Calculated properties

At the r2SCAN level, TiNb5 (C2/m) shows an elastic constant (C11) of 227 GPa, an elastic constant (C12) of 134 GPa, an elastic constant (C13) of 127 GPa, an elastic constant (C22) of 198 GPa, an elastic constant (C23) of 157 GPa and an elastic constant (C33) of 203 GPa.
At the r2SCAN level, CaLaY2In4 (R-3m) shows a unscreened plasma energy of free electrons of 3.58 eV, a least unscreened plasma energy over polarisations of 3.47 eV, a lowest plasmon of 11.93 eV, a plasmonic quality −ε1/ε2 at 633 nm of 0.12, a sunlight absorbed by an opaque piece of 40 % and a daylight through a 10 nm film of 19 %.
According to r2SCAN, K3Tl3CdF8 (R-3m) has a computed band gap of 4.12 eV.
At the r2SCAN level, Ag2In (C2/c) shows a plasma frequency of 7.53 eV, a rms Fermi velocity of 12.1 ×10⁵ m/s, a resistivity times mean free path of 10.9 ×10⁻¹⁶ Ω m², a lowest plasma frequency of 7.40 eV, a highest plasma frequency of 7.70 eV and a resistivity times mean free path along best axis of 10.5 ×10⁻¹⁶ Ω m².
At the r2SCAN level, Sc3Ni2PdGa3 (P-62m) shows an electrons per atom (filled shells, Ga 4s) of 1.2, a band centre from the Fermi level (filled shells, Ga 4s) of -6.67 eV, an electrons per atom (filled shells, Ga 4p) of 2.5 and a band centre from the Fermi level (filled shells, Ga 4p) of -2.62 eV.
According to r2SCAN, Mg2IrPt (Fm-3m) has a shear modulus of 76.8 GPa, a Young's modulus of 197 GPa, a Poisson ratio of 0.28, a density of 12.1 g/cm³, a hydrostatic bulk modulus of 150 GPa and a universal anisotropy index of 0.67.
At the r2SCAN shifted to the HSE06 gap level, Pb5V3O12F (P63/m) shows a refractive index at long wavelengths of 2.18, an electronic permittivity of 4.74, a refractive index at 589 nm of 2.25, a birefringence at long wavelengths of 0.014, a birefringence at 589 nm of 0.022 and a Abbe number of 21.
At the r2SCAN level, Gd3Mg2Au3In (Amm2) shows a mean Bader basin volume (Gd) of 19.3 Å³, a mean Bader basin volume (Mg) of 7.6 Å³, a mean Bader basin volume (Au) of 36.5 Å³ and a mean Bader basin volume (In) of 25.4 Å³.
According to r2SCAN+rVV10, AgCu2ZrCl8 (P-1) has an electron density of states mass of 6.4 m_e, an effective density of conduction states at 300 K of 4e+20 per cm³, a distance to the next conduction band of its spin of 1.83 eV, a hole mass of 11 m_e, a hole density of states mass of 9.6 m_e and an effective density of valence states at 300 K of 7.5e+20 per cm³.
At the r2SCAN level, Y4Pd3Sn (Pmm2) shows an interband ε2 (0.5 eV) of 38, an interband ε2 (0.75 eV) of 29, an interband ε2 (1 eV) of 34, an interband ε2 (1.25 eV) of 26, an interband ε2 (1.5 eV) of 22 and an interband ε2 (2 eV) of 13.
According to r2SCAN, InP3O9 (Cc) has an electron mass (at 17° from a) of 0.57 m_e, an electron mass (at 17° from the normal to the ab plane) of 0.62 m_e and an electron mass (along b) of 0.63 m_e.
At the r2SCAN level, La2Pd4GaSb3 (P-4m2) shows a reflectance (450 nm) of 40 %, a reflectance (550 nm) of 47 %, a reflectance (633 nm) of 47 % and a reflectance (650 nm) of 48 %.
According to r2SCAN, the 119Sn Mössbauer parameters of ZrCuZnSn (Pmmm) has an isomer shift against CaSnO3 or SnO2 (Sn) of 1.77 mm/s, a quadrupole splitting (Sn) of -1.69 mm/s, a field gradient Vzz (Sn) of 20.3 ×10²¹ V/m² and a field gradient's asymmetry (Sn) of 0.18.
At the r2SCAN+rVV10 level, Ba8Bi4OF2 (I4/mmm) shows an electron mass (in the ab plane) of 0.40 m_e.
At the r2SCAN level, BePtF6 (R-3) shows a computed least direct gap of 2.82 eV and a computed band gap with spin-orbit coupling of 2.76 eV.
According to r2SCAN, Eu2Pd2In (C2/c) has a plasma frequency of 2.30 eV, a rms Fermi velocity of 2.79 ×10⁵ m/s, a resistivity times mean free path of 30.2 ×10⁻¹⁶ Ω m², a lowest plasma frequency of 1.96 eV, a highest plasma frequency of 2.78 eV and a resistivity times mean free path along best axis of 22.4 ×10⁻¹⁶ Ω m².
According to r2SCAN+SOC, Fe2Pd3Cu (P4/mmm) has a spin magnetisation of 1.04 T.
According to r2SCAN+rVV10, UAs2S6 (P42/m) has a nearest neighbours (As–S) of 2.24 Å and a nearest neighbours (U–S) of 2.60 Å.
According to r2SCAN+U, Zn2Fe7O12 (I41/amd) has an electrons per atom (filled shells, Zn 3d) of 9.9, a band centre from the valence band top (filled shells, Zn 3d) of -6.04 eV, an electrons per atom (filled shells, Fe 3d) of 5.7, a band centre from the valence band top (filled shells, Fe 3d) of -6.66 eV, an electrons per atom (filled shells, O 2p) of 5.2 and a band centre from the valence band top (filled shells, O 2p) of -4.44 eV.
According to r2SCAN, YNi2Al5 (Immm) has a formation energy of -0.61 eV per atom.
At the r2SCAN+rVV10 level, MnPtS4 (C2/m) shows a net magnetic moment of 0.00 μB per atom.
According to r2SCAN, MgAl2O4 (R3m) has a shear modulus of 109 GPa, a Young's modulus of 277 GPa, a Poisson ratio of 0.27, a density of 3.58 g/cm³, a hydrostatic bulk modulus of 200 GPa and a universal anisotropy index of 0.94. As measured, MgAl2O4 (Fd-3m) has a Poisson's ratio of 0.27 (294 K, impulse excitation of vibration) and a bulk modulus of 197 GPa (polycrystal, 294 K, impulse excitation). As measured, MgAl2O4 (spinel, Fd-3m) has a shear modulus of 108.5 GPa (298 K, isotropic average), a Young's modulus of 260 GPa (typical, dense ceramic) and a density of 3.6 g/cm³ (298 K).
At the r2SCAN level, Rb2Hg(SeO3)2 (R-3m) shows a nearest neighbours (Se–O) of 1.70 Å, a nearest neighbours (Hg–O) of 2.41 Å and a nearest neighbours (Rb–O) of 2.96 Å.
At the r2SCAN shifted to the HSE06 gap level, BaPr2ZnO5 (I4/mcm) (remark: 4f levels left out) shows an onset of direct absorption at 1 per μm of 5.28 eV, a computed onset above band gap of 0.80 eV, an onset of direct absorption at 10 per μm of 5.67 eV, a direct absorption at 589 nm of 0.00 per μm and an efficiency of an ideal solar cell 0.5 μm thick by direct absorption of 0.0 %.